Simulation summary

crystal, symmetry, system, theory, remark, result, experimental value
ordered WS0.5Se1.5, P2/m, "isolated sheet, 2 layers thick", GGA-PBE, -, harmonic average of the effective mass of holes over crystal directions 1.083 m_0, -
Ti4C3N, R-3m, "neutral C-on-N antisite, 32-atom cell", GGA-PBEsol, -, DOS within ~0.4 eV of EF 0.196 states/eV per atom, -
In2AlSb2As, P3m1, "neutral Sb-site vacancy (next to 4 In), supercell of 24 atoms", PBE+D3(BJ), "doubtful: the moment doesn't fit the electron count, so bands are partly filled on this k-mesh", total spin moment per cell 0.653 μ_B; maximum local spin moment 0.133 μ_B, -
In4Al2N5P, Cm, -, r2SCAN+D3(BJ), -, DOS within ~0.4 eV of EF 0.054 states/eV per atom, -
diamond cubic Si(001) slab, -, 10.9 Å film with H-terminated surfaces, HSE06@PBE, -, EA 3.54 eV, -
YScCo4B4, P4/mmm, "neutral Sc-site vacancy, 40-atom simulation cell, with respect to the elemental phases", GGA-PBE, -, E_form 4.52 eV, -
Li, Fm-3m, "neutral B at an interstitial site, supercell of 36 atoms", r²SCAN, -, DOS within ~0.4 eV of EF 0.429 states/eV per atom, -
Cr2SbTe(11-20) slab, P-6m2, 6.0 Å thick film, GGA-PBEsol, -, electron work function 4.42 eV, -
monoclinic FePO4, -, "Co dopant on a Fe site, substituted fraction x = 1/4", GGA-PBEsol, -, total spin moment per cell 19 μ_B; maximum local spin moment 3.997 μ_B, -
SrH2, Fm-3m, -, r2SCAN+D4, -, frequency of the highest optical mode at Γ in the computed cell 1048 cm^-1, -
Na6AuCuO4, Cmmm, "neutral Na-site vacancy (site 3 of 4), 48-atom simulation cell, with respect to the elemental phases", GGA-PBE, -, E_form 2.26 eV, -
Ga2In2AsSb3, Cm, -, r²SCAN, -, calculated bandgap 0.00 eV, -
GeSi4C, Cm, "N dopant on a C site, substituted fraction x = 1/6", GFN1-xTB (tight binding), -, DOS within ~0.4 eV of EF 0.132 states/eV per atom, -
YNbO4, P2/c, -, MACE-MPA-0 (machine-learned potential), -, atomic volume 12.7 A^3/atom, YNbO4 (C2/c): volume 12.36 Å³/atom (diffraction)
Se, P3121, -, PBE+D3(BJ), -, harmonic average of the effective mass of holes over crystal directions 0.235 m_0, "hole mass 1.4 m_e (trigonal, density-of-states)"
NbMoSe4, Cm, "isolated sheet, 2 layers thick", rev-vdW-DF2, -, DOS within ~0.2 eV of EF 0.675 states/eV per atom, -
Cd2AsCl, R3m, -, GGA-PBEsol, -, cell length a 4.403 Å; c-axis lattice parameter 20.42 Å; calculated density 4.871 g/cc; mean NN distance 2.594 Å; minimum nearest-neighbour distance 2.530 Å, -
B1 ZnO(110) slab, -, 15.1 Å thick film, GGA-PBEsol, -, ionisation energy 5.17 eV, ZnO (P63mc): ionisation energy 7.47 eV
Ti3Mo3Al2C4, P3m1, "W dopant on a Mo site (site 3 of 3), substituted fraction x = 1/12", GGA-PBE, -, substitution energy 0.21 eV, -
TiVSi4, P2/c, "(010) surface, 16.9 Å film", GGA-PBEsol, -, electron work function 3.90 eV, -
zinc-blende ZnSe, F-43m, "(110) surface, 6.0 Å film", SevenNet-l3i5 (machine-learned potential), -, specific surface energy 0.39 J/m^2, "surface energy 0.6 J/m² ((110) face, fracture energy, fracture experiments)"
WReB, Fmmm, -, GGA-PBE, -, DOS within ~0.2 eV of EF 0.555 states/eV per atom, -
MoSeTe, P-3m1, "isolated sheet, layer count 1", PET-OMAD-S (machine-learned potential), doubtful: it includes the strain energy of another functional's geometry, formation energy from the elements -0.43 eV per atom, -
AgCuIn4, Cmme, "(110) surface, 9.4 Å film", GGA-PBEsol, -, mean NN distance 2.698 Å; slab thickness d between the centres of the outermost atoms 8.068 Å; minimum nearest-neighbour distance 2.459 Å, -